| formula | symmetry | case | functional | remark | result | lab value |
|---|---|---|---|---|---|---|
| Cu4LaSb3O4S2Se2 | I4mm, no. 107 | - | r2SCAN meta-GGA | - | formation energy -1.11 eV/atom | - |
| NiAu6Cu5 | Immm, no. 71 | - | PET-OMat-S (machine-learned potential) | - | shear modulus (Hill average) 29.07 GPa; Young's modulus (Hill average) 81.67 GPa; Poisson's ratio (Hill average) 0.405; longitudinal speed of sound in a polycrystal 3.526 km/s; transverse speed of sound in a polycrystal 1.411 km/s; elastic Debye temperature 194.0 K | - |
| Ca4Bi6O13 | Pm | Na substituting for Ca, 1 in 8 | DFT (PBEsol) | - | substitution energy 4.33 eV | - |
| chalcopyrite MgSiP2 | I-42d, no. 122 | - | WC | - | calculated widest gap near the Fermi level 1.225 eV; calculated gap between filled and empty levels 1.225 eV | band gap = 2.34 eV (chalcopyrite, UV-vis-NIR transmittance) |
| Zr2BN | Cmcm | (001) surface, 6.4 Å film | r2SCAN meta-GGA | - | density of states within about 0.2 eV of the Fermi level 0.473 states/eV per atom | - |
| SiSe | Cmc2_1, no. 36 | - | HISS | - | mean electron effective mass 0.37 m_e | - |
| MnPt2Sn4 | R-3m, no. 166 | - | DFT (PBEsol) | - | net magnetic moment 0.49 μB/atom | - |
| PoSe | P4/mmm | - | r²SCAN+SOC | doubtful: it includes the strain energy of another functional's geometry | energy of mixing from Po and Se in the Pm-3m structure -78.89 meV/atom | - |